Simulation summary

compound & symmetry & case & experiment & method & remark & calculated bandgap energy [eV] \\
\hline
rhenium molybdenum oxide Re₃MoO₁₂ & Im3̄m & - & - & PBE & - & 0.00 \\
yttrium thallium zinc phosphide Y₃TlZnP₄ & P4̄3m & - & - & HSE06@PBE & - & 1.46 \\
Sc4GeO8 & C2/m & - & - & PBE & - & 3.21 \\
GeSi₇ & Amm2 & - & - & r2SCAN & - & 0.70 \\
Zr₅C₂N₃ & R3̄m & - & - & WC & - & 0.00 \\
BAl₃Sb₄ & Pmm2 & - & - & r2SCAN & - & 0.00 \\
Ba2CaCl6 & I4/mmm & - & - & HSE06@PBE & - & 5.91 \\
Fe2Co6NiSi3 & I4/mmm & -1% uniaxial strain along [100] & - & PBEsol & - & 0.00 \\
NaCl-type SnS & - & - & SnS (orthorhombic distorted rocksalt): band gap = 1.1 eV & RPBE & doubtful: the k-points may have missed a band edge, or a crossing of bands & 0.48 \\
thortveitite-type Mg₂As₂O₇ & - & +1.6% uniaxial strain along [100], other dimensions held & - & HSE06@PBE & - & 5.07 \\
Sr2MgIrO6 & Fm-3m & - & - & WC & - & 0.00 \\
indium gallium aluminum nitride In₂Ga₃Al₃N₈ & Pm & - & - & PBEsol & - & 1.06 \\
ruthenium molybdenum silicide RuMo₂Si₆ & P3̄m1 & at 1.5 GPa & - & r2SCAN & - & 0.00 \\
TiCa₃CAs₂ & P6̄m2 & at 1 GPa & - & optB88-vdW & not the ground state & 0.00 \\
SnNa₂Br₃I₃ & Fmm2 & - & - & LDA & doubtful: it relaxed to a cell whose proportions differ from the given one's by over 8% & 0.22 \\
lead tin oxide PbSnO₂ & P4/nmm & +1.6% biaxial strain in the (001) plane, other dimensions held & - & LDA & - & 0.92 \\
Ga₃In₃PAs₅ & Pmm2 & +1.5% uniaxial strain along [001], other dimensions held & - & PBEsol0 & - & 1.39 \\
lead tin iodide PbSnI₄ & R3̄m & - & - & HSE06 & - & 2.58 \\
NiAgCu4Al2 & R3m & -0.8% uniaxial strain along [11-20] & - & PBEsol & - & 0.00 \\
2H-WSe₂ & P6₃/mmc & +1.5% biaxial strain in the (0001) plane & unstrained WSe2 (2H, P63/mmc): band gap = 1.2 eV & PBE & - & 0.95 \\
SiGe3C4 & P-43m & +2% uniaxial strain along [001] & - & PBE0@PBE & - & 2.99 \\
Co-Ni compound CoNi₃ & R3̄m & +3% biaxial strain in the (0001) plane & - & LDA & - & 0.00 \\
CdHgSTe & P3m1 & - & - & PBE0 & - & 0.64 \\
spinel Sn3N4 & Fd-3m & - & band gap = 1.6 eV (powder, soft X-ray absorption and emission spectroscopy) & PBE & - & 0.51 \\